{"compound": "La6 Mo1 O12", "space_group": "R-3, no. 148", "system": "+1.5% biaxial strain in the (10-10) plane", "method": "HSEsol", "calculated direct gap Eg,dir [eV]": 3.747}
{"compound": "zinc-blende boron nitride", "system": "+0.5% biaxial strain in the (111) plane", "method": "DD-RSH-CAM", "calculated direct gap Eg,dir [eV]": 11.69, "observed": "BN (hexagonal (h-BN), P63/mmc): smallest direct gap = 6.4 eV (film, 300 K, photocurrent spectroscopy)"}